Calculated properties

TPSS predicts that monoclinic AuI2In (space group C2/m) has a formation energy from the elements of -0.26 eV/atom.
OFR2 gives orthorhombic OSiZr3 (space group Cmcm) a formation energy from the elements of -1.59 eV/atom.
r2SCAN+D3(BJ) predicts that trigonal Ga7InS2Se6 (space group P3m1) has a formation energy from the elements of -0.70 eV/atom.
LAK gives trigonal Ag2GaInO4 (space group P-3m1) (remark: doubtful: it includes the strain energy of another functional's geometry) a formation energy from the elements of -1.43 eV/atom.
DFT-LDA gives tetragonal CaNbO3 (space group I4/mcm) (remark: doubtful: it includes the strain energy of another functional's geometry) a formation energy from the elements of -3.18 eV/atom.
r2SCAN+SOC gives tetragonal AgAu3Mg2Y2 (space group I4mm) a formation energy from the elements of -0.66 eV/atom.
r2SCAN meta-GGA gives trigonal AgBa2 (space group P-3m1) a formation energy from the elements of -0.12 eV/atom.
r2SCAN meta-GGA predicts that Er2BiS2 (space group I4/mmm) (remark: doubtful) has a formation energy from the elements of -1.50 eV/atom.
Experimentally, Ti2N (P42/mnm) has a formation enthalpy of -397.4 kJ/mol (handbook value quoted as experimental). GGA-PBEsol predicts that ε-dititanium nitride (space group P4_2/mnm) has a formation energy from the elements of -1.47 eV/atom.
optB88-vdW gives monoclinic B4HfZr3 (space group Cm) (remark: doubtful: it includes the strain energy of another functional's geometry) a formation energy from the elements of -0.69 eV/atom.
In experiments on AlP (F-43m), the formation enthalpy is -166.5 kJ/mol (single crystal, 298 K). RPA@r2SCAN gives hexagonal aluminum monophosphide (space group P-6m2) a formation energy from the elements of -0.19 eV/atom.
WC gives tetragonal Al5PtRu4 (space group P4/mmm) (remark: doubtful: it includes the strain energy of another functional's geometry) a formation energy from the elements of -0.73 eV/atom.